DFT results

When unstrained Si3N4 (P63/m) is measured, the highest zone-centre phonon is 1047 cm⁻¹ (Raman). According to CHGNet 0.3.0 (machine-learned potential), beta-Si<sub>3</sub>N<sub>4</sub> (-3% uniaxial strain along [1-100], other dimensions held) (remark: without LO-TO splitting) has a highest optical phonon frequency at Γ of 997 cm⁻¹.
At the PBE+D3(BJ) level, hexagonal InGaS<sub>2</sub> (P-6m2) shows a formation energy per atom of -0.63 eV atom⁻¹.
At the PET-OMat-S (machine-learned potential) level, tetragonal WMoO<sub>6</sub> (P4mm) (+2.4% biaxial strain in the (001) plane) shows a strain energy per atom of 21.42 meV per atom and a mean biaxial stress (tension positive) of 10.05 GPa.
According to r²SCAN, VNbC (P3m1) has a V/N of 12.5 Å³ per atom.
According to PBE, ZrMoC2 (R-3m) (-2.4% uniaxial strain along [0001]) has a V/N of 11.4 Å³ per atom.
At the PET-OMat-S (machine-learned potential) level, Sr2PbMoO6 (Fm-3m) (remark: without LO-TO splitting) shows a highest optical phonon frequency at Γ of 740 cm⁻¹.
According to PBE, trigonal YLuO<sub>3</sub> (P3m1) (+1% biaxial strain in the (11-20) plane) has a strain energy per atom of 1.436 meV per atom and a mean biaxial stress (tension positive) of 1.929 GPa.
According to HSEsol, monoclinic LuScSi<sub>2</sub>O<sub>7</sub> (C2) (+5.4% shear strain between [010] and [001]) has a calculated bandgap of 6.60 eV.
According to PBE+D3(BJ), monoclinic TaPt<sub>3</sub>Se<sub>8</sub> (P2/m) (+3.6% biaxial strain in the (100) plane, other dimensions held) has a strain energy per atom of 27.84 meV per atom and a mean biaxial stress (tension positive) of 5.572 GPa.
At the LDA level, Ti2Fe4SnC (P4/mmm) (at 10 GPa) (remark: without LO-TO splitting) shows a highest optical phonon frequency at Γ of 390 cm⁻¹.
At the PBE+D3(BJ) level, trigonal WCrS<sub>2</sub>Se<sub>2</sub> (P3m1) (-2% biaxial strain in the (0001) plane) shows a calculated direct gap E<sub>g</sub>,dir of 0.677 eV.
According to PBEsol, orthorhombic Pt<sub>3</sub>Zn<sub>3</sub>As<sub>2</sub> (Pmm2) has a cell parameter a of 4.727 angstrom, a lattice parameter b of 5.797 angstrom, a c of 4.478 angstrom, a crystal density of 12.60 g cm⁻³ and an avg. NN distance r<sub>NN</sub> of 2.602 angstrom.
At the rSCAN level, rhombohedral Ga<sub>2</sub>Al<sub>3</sub>As<sub>5</sub> (R3m) (remark: doubtful: it includes the strain energy of another functional's geometry) shows a formation energy per atom of -0.57 eV atom⁻¹.
At the r²SCAN level, monoclinic MnCoSi<sub>2</sub>O<sub>6</sub> (C2/c) shows a calculated band gap on the k-point mesh, which may exceed the true gap (0 if below 0.1 eV) of 1.54 eV.
According to PET-OMat-S (machine-learned potential), monoclinic Sn<sub>2</sub>Si<sub>3</sub>Ge<sub>5</sub> (C2) (-1% uniaxial strain along [100]) has a strain energy per atom of 0.739 meV per atom and a uniaxial stress σ (positive in tension) of -0.933 GPa.
According to PET-OMAD-S (machine-learned potential), cubic TaRuAgAl (F-43m) has a bulk modulus of 189 GPa.
According to LDA, cotunnite (PbCl<sub>2</sub>) (+0.75% biaxial strain in the (010) plane) (remark: doubtful) has an average electron effective mass of 0.85 m0.
According to PET-OMat-S (machine-learned potential), orthorhombic TaVN<sub>2</sub> (Amm2) has a V/N of 9.9 Å³ per atom.
At the r²SCAN level, rhombohedral Sc<sub>3</sub>AlN<sub>4</sub> (R-3m) shows a V/N of 10.7 Å³ per atom.
When NiCl2 (R-3m) at ambient pressure is measured, the ordered moment is 2.11 μB (for Ni). At the PBEsol level, CdCl2-type NiCl2 (R-3m) (at 4.5 GPa) shows a largest on-site spin moment of 1.434 μB.
At the r²SCAN level, orthorhombic KScBr<sub>4</sub> (Cmmm) (+3% shear strain between [001] and [100]) shows a hole effective mass (harmonic mean over directions) of 2.641 m0.
At the PBEsol level, GaAl5PAs5 (Cm) (remark: doubtful) shows an average electron effective mass of 0.32 m0.
According to r2SCAN+rVV10, L12 NbRu<sub>3</sub> (Pm-3m) (at 10 GPa) has a D(E) averaged from about 0.2 eV below to about 0.2 eV above E<sub>F</sub> of 0.995 states/eV per atom and an average Fermi velocity of 5.407 10⁵ m/s.
At the PBEsol level, trigonal Co<sub>3</sub>Ti<sub>2</sub>Si<sub>4</sub> (P-3m1) (on the lattice of Co3V2Si4) shows an avg. NN distance r<sub>NN</sub> of 2.286 angstrom and a mean bond length between the Ti site and its 10 nearest neighbours of 2.624 angstrom.
At the PBE level, rhombohedral Ge<sub>3</sub>Si<sub>3</sub>N<sub>8</sub> (R3) (-3.6% biaxial strain in the (0001) plane, other dimensions held) shows an avg. NN distance r<sub>NN</sub> of 1.737 angstrom, a minimum first-shell distance around Si of 1.710 angstrom and a d<sub>max</sub> from Si to its first coordination shell of 1.746 angstrom.
At the GFN1-xTB (tight binding) level, Ga5As4Sb (Cm) (+1.5% uniaxial strain along [010]) shows a V/N of 25.2 Å³ per atom.
According to SevenNet-0 (machine-learned potential), HfZrO4 (Cmmm) has a V/N of 13.0 Å³ per atom.
At the RPBE level, trigonal Cd<sub>3</sub>SnS<sub>2</sub>Se<sub>2</sub> (P3m1) (remark: doubtful) shows a hole effective mass (harmonic mean over directions) of 1.504 m0.
At the r²SCAN level, monoclinic PtPdNi<sub>2</sub>Si<sub>4</sub> (Pm) (+1.6% biaxial strain in the (001) plane) shows a D(E) averaged from about 0.2 eV below to about 0.2 eV above E<sub>F</sub> of 0.239 states/eV per atom.
Measurements on GaAs (F-43m) find a band gap of 1.5 eV (0 K). According to PBE0, ZB GaAs has a calculated direct gap E<sub>g</sub>,dir of 1.849 eV.
At the PBE0 level, tetragonal KScTi<sub>2</sub>O<sub>6</sub> (I-42m) shows a calculated direct gap E<sub>g</sub>,dir of 4.253 eV.
At the r²SCAN level, B1 ScS (+1% biaxial strain in the (001) plane) (remark: without LO-TO splitting) shows a highest optical phonon frequency at Γ of 323 cm⁻¹.